Computed values

Crystal; Symmetry; lab value; Method; Result
Ge3As2Te6; R-3m, #166; -; DFT-HSE06; "calculated least direct gap 0.32 eV; calculated band gap with spin-orbit coupling 0.07 eV"
ordered Mg0.25Zn0.75O; Cm, #8; Mg0.25Zn0.75O (alloy, P63mc): band gap 3.83 eV (film, optical absorption); DFT-HSE06; "calculated least direct gap 3.06 eV; density 4.96 g/cm³; energy above competing phases 19 meV/atom"
Tl3LaO6; P21/m; -; DFT-HSE06; "calculated least direct gap 1.45 eV; calculated band gap with spin-orbit coupling 1.25 eV"
SrCa2Ti2O7; I4/mmm, #139; -; DFT-HSE06; "calculated least direct gap 3.80 eV; density 4.28 g/cm³; energy above competing phases 35 meV/atom"
Pb5Sb3O12F; P63/m; -; DFT-HSE06; calculated least direct gap 3.89 eV
Rb2Ti6O13 (rubidium hexatitanate); C2/m, #12; -; DFT-HSE06; "calculated least direct gap 4.50 eV; calculated band gap with spin-orbit coupling 4.36 eV"
Bi2TeSe2; R3m, #160; Bi2TeSe2 (alloy, R-3m): band gap 0.25 eV (ARPES at 10-80 K); DFT-HSE06; "calculated least direct gap 0.80 eV; calculated band gap with spin-orbit coupling 0.00 eV"
rock-salt strontium polonide; -; -; DFT-HSE06; "calculated least direct gap 2.40 eV; calculated band gap with spin-orbit coupling 1.37 eV"
YSc3O6; P2_1/m, #11; -; DFT-r2SCAN; calculated least direct gap 3.19 eV
Bi3InTa4O16; P1, #1; -; DFT-HSE06; calculated least direct gap 4.26 eV
Ca6TiO8; Fm-3m, #225; -; r2SCANh; "calculated least direct gap 4.92 eV; density 3.33 g/cm³; energy above competing phases 14 meV/atom"
AsS2; C2/m, #12; -; DFT-HSE06; "calculated least direct gap 1.83 eV; calculated band gap with spin-orbit coupling 1.62 eV"
TlAgCdTe3; Cm, #8; -; DFT-HSE06; "calculated least direct gap 0.27 eV; calculated band gap with spin-orbit coupling 0.08 eV"
SrZrGeO5; C2/c, #15; -; DFT-HSE06; "calculated least direct gap 5.50 eV; calculated band gap with spin-orbit coupling 5.50 eV; density 4.86 g/cm³; energy above competing phases -10 meV/atom"
Ag2HgSI2; Cmc2_1, #36; -; DFT-HSE06; "calculated least direct gap 2.44 eV; calculated band gap with spin-orbit coupling 2.26 eV"
Cu2ZnGeSeS3; Cm, #8; -; DFT-HSE06; calculated least direct gap 1.44 eV
Hg4BeSe5; I-4, #82; -; DFT-HSE06; "calculated least direct gap 0.58 eV; calculated band gap with spin-orbit coupling 0.45 eV"
R-niobium pentoxide; -; "Nb2O5 (U3O8 type): band gap 3.3 eV; Nb2O5 (orthorhombic, Pbam): band gap 3.5 eV"; DFT-HSE06; "calculated least direct gap 4.44 eV; calculated band gap with spin-orbit coupling 3.72 eV"
HfSnO4; Cmmm, #65; -; DFT-HSE06; "calculated least direct gap 4.12 eV; calculated band gap with spin-orbit coupling 4.12 eV"
Sb4Te3Se3; Cm; Sb2Se1.5Te1.5 (alloy): optical gap 0.09 eV (optical properties); DFT-HSE06; "calculated least direct gap 0.31 eV; calculated band gap with spin-orbit coupling 0.00 eV"
In2ZrSe3; P2_1/m, #11; -; DFT-HSE06; "calculated least direct gap 0.66 eV; calculated band gap with spin-orbit coupling 0.59 eV"
La3Au3Sb4; I-43d, #220; smallest direct gap 0.7 eV (polycrystal, optical reflectivity), band gap 0.15 eV (polycrystal, optical reflectivity); DFT-HSE06; "calculated least direct gap 1.02 eV; calculated band gap with spin-orbit coupling 0.77 eV"
Sr3Fe2TeO9; C2/m, #12; -; DFT-HSE06; calculated least direct gap 3.97 eV
Sb2SiTe4; R-3m; -; DFT-HSE06; "calculated least direct gap 0.28 eV; calculated band gap with spin-orbit coupling 0.00 eV"